Compound & Space group & Case & Functional & Result & lab value \\
\hline
L10 iron platinum & P4/mmm, tetragonal & Au atom occupying a Pt lattice site (Au$_{\mathrm{Pt}}$), 25% Au doping, +1.6% biaxial strain in the (001) plane & PBE & lattice constant a 2.767 Å; lattice parameter c 3.765 Å; mean distance between the dopant and its 12 nearest neighbours 2.733 Å; change in average atomic volume 1.526 % & - \\
La3ScGe4Si4 & C222 & - & PBE & formation energy per atom -0.56 eV/atom & - \\
ordered Mg$_{0.25}$Zn$_{0.75}$O(010) surface & Amm2, orthorhombic & 11.7 Å thin film & PBEsol & electron affinity χ 5.88 eV & - \\
MoPt2-type VNi$_2$(010) surface & - & 3.6 Å thin film & PBE & work function Φ 4.66 eV & - \\
LaMn$_2$Si$_2$(101) surface & I4/mmm, tetragonal & 3.7 Å thin film & BLYP & work function Φ 4.32 eV & - \\
chalcopyrite zinc germanium phosphide(110) surface & - & 5.8 Å thin film & PBE & electron affinity χ 5.09 eV & ZnGeP2 (I-42d): electron affinity 3.58 eV \\
β-AlGaO$_3$(100) surface & - & 5.9 Å thin film & PBEsol & nearest-neighbor distance averaged over all atoms 1.812 Å; slab thickness d between the centres of the outermost atoms 3.976 Å; shortest nearest-neighbor distance 1.777 Å & - \\
ordered W$_{0.5}$Mo$_{0.5}$Si$_2$ & P2, monoclinic & neutral missing Mo atom (v$_{\mathrm{Mo}}$) (site 2 of 2), 36-atom cell, μ$_i$ = μ$_i$(pure element) & PBE & E$_f$ 2.78 eV & - \\
Ir2Zn11 & I-43m & Ni substituting for Ir, 1 in 4 & PBEsol & energy of substitution -0.05 eV & - \\
Bi2Te3 & R-3m & sheet, 1 layer & PBE+D3 & E$_{vac}$ − E$_{VBM}$ 5.45 eV & Bi2Te3 (R-3m): ionisation energy 5.3 eV (photoemission threshold) \\
aluminum arsenide & - & - & PBE & volumetric mass density 3.587 g/cm^3; nearest-neighbor distance averaged over all atoms 2.484 Å; Al–neighbour distance averaged over the 4 closest atoms 2.484 Å & density 3.76 g/cm³ (zincblende, calculated from lattice parameter) \\
BiSbSe2I2 & P21/m & - & PET-OMat-S+D3(BJ) (machine-learned potential) & formation energy per atom -0.52 eV/atom & - \\
MgAg & R$\bar{3}$m, rhombohedral & - & PBEsol & bulk modulus K 70 GPa & MgAg (beta', Pm-3m): bulk modulus 64.8 GPa (single crystal, 350 K, from single-crystal elastic constants) \\
CoNiCu(110) surface & I4mm, tetragonal & 7.1 Å thin film & PBE & magnetization M 0.78 μB/atom & - \\
ordered Ga$_{0.5}$Al$_{0.5}$P$_{0.5}$Sb$_{0.5}$ & I2$_1$2$_1$2$_1$, orthorhombic & Hg atom occupying a Ga lattice site (Hg$_{\mathrm{Ga}}$), substitution level 1/8 & RPBE & calculated gap between the highest occupied and lowest unoccupied levels 0.000 eV & - \\
Li$_2$IrReO$_6$(11$\bar{2}$0) surface & R$\bar{3}$, rhombohedral & 5.1 Å thin film & LDA & electron affinity χ 4.94 eV & - \\
ordered Si$_{0.5}$Ge$_{2.5}$N$_4$ & Pm, monoclinic & Sb atom occupying a Ge lattice site (Sb$_{\mathrm{Ge}}$) (site 2 of 5), Sb doping level: 20% & r2SCAN & calculated largest spacing between adjacent energy levels near the Fermi level 0.463 eV; calculated gap between the highest occupied and lowest unoccupied levels 0.123 eV & - \\
LaCu2 & P6/mmm & (11-20) surface, 6.4 Å film & PBE & work function Φ 2.88 eV & - \\
BiSb$_3$Te$_6$ & Cm, monoclinic & two-dimensional (2D) nanosheet, layer count 1 & LDA & calculated minimum direct energy gap 0.942 eV & bulk BiSb3Te6 (alloy, R-3m): band gap 0.17 eV (FTIR absorption edge) \\
Pb2TeS & R-3m & (11-20) surface, 8.9 Å film & PBE & electron affinity χ 3.53 eV & - \\
Cs2InBiBr4Cl2 & I4/mmm & - & PBE & volumetric mass density 3.953 g/cm^3; nearest-neighbor distance averaged over all atoms 3.105 Å; lattice constant a 8.485 Å; lattice parameter c 11.44 Å; Cl–neighbour distance averaged over the 2 closest atoms 2.859 Å; Br–neighbour distance averaged over the 2 closest atoms 3.000 Å & - \\
Zr$_2$PtSe$_2$S$_4$ & - & two-dimensional (2D) nanosheet & r2SCAN & electron affinity χ 4.96 eV & - \\
InGaSb2 & P3m1 & - & PBE & bulk modulus K 40 GPa & - \\
ordered Ta$_{0.5}$Nb$_{0.5}$Ru(110) surface & P4/mmm, tetragonal & 4.3 Å thin film & PBE & work function Φ 3.96 eV & - \\